Calculations on orthorhombic La2CuSi in #25 with PBEsol (remark: without LO-TO splitting) yield a top zone-centre optical mode of 238 cm^-1. Calculations on hexagonal FeB in #187 (+0.75% biaxial strain in the (11-20) plane) with r2SCAN (remark: without LO-TO splitting) yield a top zone-centre optical mode of 621 cm^-1. With PBEsol, we obtain for tetragonal BaMg6Al2 in #123 (remark: without LO-TO splitting) a top zone-centre optical mode of 291 cm^-1. Calculations on tetragonal Al7P2As2Sb3 in #119 with PET-MAD-S 1.6 (machine-learned potential) (remark: without LO-TO splitting) yield a top zone-centre optical mode of 418 cm^-1. With PET-OMAD-S (machine-learned potential), we obtain for orthorhombic WSnO4 (+0.75% biaxial strain in the (100) plane) (remark: without LO-TO splitting) a top zone-centre optical mode of 941 cm^-1. Experimentally, unstrained WSnO4 (Pnna) has a highest zone-centre phonon of 778 cm⁻¹ (powder, micro-Raman spectroscopy). With CAM-B3LYP, we obtain for tetragonal SrGaAlS4 in #125 (remark: without LO-TO splitting) a top zone-centre optical mode of 498 cm^-1. Calculations on trigonal Ga3Al3P2Sb4 in #156 (on the lattice of Ga3Al3As2Sb4) with PET-MAD-S 1.6 (machine-learned potential) (remark: without LO-TO splitting) yield a top zone-centre optical mode of 400 cm^-1. Calculations on tetragonal ordered Mg0.5Zn0.5O in #129 (-1.5% uniaxial strain along [100]) with PBEsol (remark: without LO-TO splitting) yield a top zone-centre optical mode of 563 cm^-1.